At the DFT (PBE) level, AlN₂Sc (P3m1, #156) shows a shear modulus (Hill average) of 65.03 GPa, a Young's modulus (Hill average) of 171.4 GPa, an elastic constant C11 of 261.1 GPa, an elastic constant C12 of 113.0 GPa and an elastic constant C13 of 120.1 GPa.
According to PET-MAD-S 1.6 (machine-learned potential), BInN₂ (P3m1, #156) (remark: doubtful: the cell is unstable against strain in DFT) has an elastic constant C11 of 1.44 GPa, an elastic constant C12 of 377.6 GPa, an elastic constant C13 of 116.1 GPa, an elastic constant C33 of 570.5 GPa and an elastic constant C44 of 42.74 GPa.
According to EAM (force field), CuZr (Cm, #8) (+1% biaxial strain in the (001) plane) (remark: doubtful: it relaxed to a cell whose proportions differ from the given one's by over 8%) has an energy relative to the unstrained cell of 2.676 meV/atom and a mean in-plane stress, positive in tension of 2.367 GPa.
At the DFT (PBE) level, monoclinic AlNbO4 (C2/m) (+1% uniaxial strain along [001]) shows a theoretical band gap of 3.57 eV.
At the DFT (PBE) level, rock-salt CsI (+1% biaxial strain in the (111) plane) shows an energy relative to the unstrained cell of 0.406 meV/atom and a mean in-plane stress, positive in tension of 0.106 GPa.
According to DFT (LDA), Sc2Ge2Te5 (P-3m1) (+1.2% uniaxial strain along [11-20]) has a theoretical band gap of 0.67 eV.
Experiment gives NY (Fm-3m) a volume of 14.50 Å³/atom (diffraction). At the DFT (PBE) level, B1 NY shows a volume of 14.8 Å³/atom.
According to PET-MAD-S 1.6 (machine-learned potential), BiNaS₂ (R3̄m, #166) (+1.6% biaxial strain in the (0001) plane) has a volume of 24.4 Å³/atom.
At the DFT (PBE) level, FeNi₉Pt₂ (Cmmm, #65) shows a formation energy of -0.07 eV/atom.
According to MACE-MPA-0 (machine-learned potential), MoNi (R-3m) (remark: doubtful: the cell is unstable against strain in DFT) has a shear modulus (Hill average) of 36.40 GPa, a Young's modulus (Hill average) of 103.2 GPa, an elastic constant C11 of 286.0 GPa, an elastic constant C12 of 220.6 GPa, an elastic constant C13 of 127.8 GPa and an elastic constant C33 of 364.1 GPa.
According to DFT (r2SCAN), Hf₃NbO₈ (Amm2, #38) (remark: doubtful: it includes the strain energy of another functional's geometry) has a formation energy of -3.54 eV/atom.
At the DFT (PBEsol) level, CoRh (P3m1, #156) shows a volume of 12.2 Å³/atom.
In the lab, unstrained CuI (cubic (Td)) shows a band gap of 3.12 eV (single crystal, direct). At the PBEsol0 level, wurtzite CuI (P6₃mc, #186) (+1% uniaxial strain along [0001]) shows a theoretical band gap of 2.43 eV.
Experiment gives TiPt (Pm-3m) a volume of 16.26 Å³/atom (diffraction). According to DFT (r2SCAN), B2 TiPt (Pm-3m) has a volume of 15.8 Å³/atom.
According to DFT (PBEsol), MoS₄Zr (Cmmm, #65) has a volume of 20.3 Å³/atom.
As measured, Mg0.5Zn0.5O (alloy) has a band gap of 4.5 eV (film, metastable solid solution). At the PBE+D3(BJ) level, MgO₂Zn (R3̄m, #166) (-2.4% biaxial strain in the (0001) plane) shows a theoretical band gap of 2.79 eV.